Computed values

[rVV10] GeAsSe [C2/m, #12]: cell volume per atom = 25.9 Å³/atom [experiment: GeAsSe (Pnna): volume 24.94 Å³/atom (diffraction)]
[HSE12s] La2NiP2 [I4/mmm, #139]: cell volume per atom = 25.0 Å³/atom
[mBEEF] ordered K0.5Na0.5MgP [P4mm, #99]: cell volume per atom = 23.1 Å³/atom
[r2SCAN+D4] Rb3ClI2 [P-3m1, #164]: cell volume per atom = 44.7 Å³/atom
[r²SCAN] orthorhombic FeSe2, biaxially strained by +1% in the (010) plane: cell volume per atom = 16.7 Å³/atom [experiment: unstrained FeSe2 (Pnnm): volume 16.58 Å³/atom (diffraction)]
[r²SCAN] K2AlF5 [P4/mmm, #123]: cell volume per atom = 16.0 Å³/atom [experiment: volume 16.45 Å³/atom (diffraction)]
[r2SCAN+rVV10] SrAg2GeS2Se2 [C2]: cell volume per atom = 23.6 Å³/atom
[CAM-B3LYP] KAuF6 [R-3m]: cell volume per atom = 15.5 Å³/atom [experiment: volume 14.83 Å³/atom (diffraction)]
[TM] Ti2PtAl3 [R-3m, #166]: cell volume per atom = 15.4 Å³/atom
[PBEsol+D3(BJ)] CaCdGa3 [F222, #22]: cell volume per atom = 19.6 Å³/atom
[rMS-RPBEl] MgSiO3 [R3c, #161], under 4.5 GPa pressure: cell volume per atom = 8.4 Å³/atom [experiment: MgSiO3 (Pbca) at ambient pressure: volume 10.40 Å³/atom (diffraction)]
[PET-OMat-S (machine-learned potential)] SnSi3 [Pmmn]: cell volume per atom = 23.8 Å³/atom
[SCAN+rVV10] Nb4Mo3Pt [Pmmm]: cell volume per atom = 16.4 Å³/atom
[LDA] ordered Ni2Ge0.5Si0.5 [P4/mmm, #123]: cell volume per atom = 12.3 Å³/atom
[PBEsol] Ruddlesden-Popper K3Zn2F7, biaxially strained by +1.6% in the (100) plane: cell volume per atom = 14.8 Å³/atom [experiment: unstrained K3Zn2F7 (I4/mmm): volume 14.54 Å³/atom (diffraction)]
[LDA] ordered Mg0.6Zn0.4Se [R-3m, #166]: cell volume per atom = 19.3 Å³/atom
[PBEsol] Cs3PS3 [R3m, #160]: cell volume per atom = 32.5 Å³/atom
[r²SCAN] ZrTiSi2O8 [I-4m2]: cell volume per atom = 10.4 Å³/atom
[LDA] Mg2Al2S3Te2 [P-3m1, #164]: cell volume per atom = 23.2 Å³/atom
[r²SCAN] Ag2GeTe3 [Cm, #8]: cell volume per atom = 31.4 Å³/atom
[r²SCAN] TaNb6Ag [Pm-3, #200]: cell volume per atom = 18.1 Å³/atom
[LDA] WIr2Ni [I4/mmm, #139]: cell volume per atom = 13.4 Å³/atom
[PBE0] Ga5Al2P3Sb4 [R3m, #160], under 3 GPa pressure: cell volume per atom = 24.1 Å³/atom
[PBEsol] WNiB [Cmcm]: cell volume per atom = 10.3 Å³/atom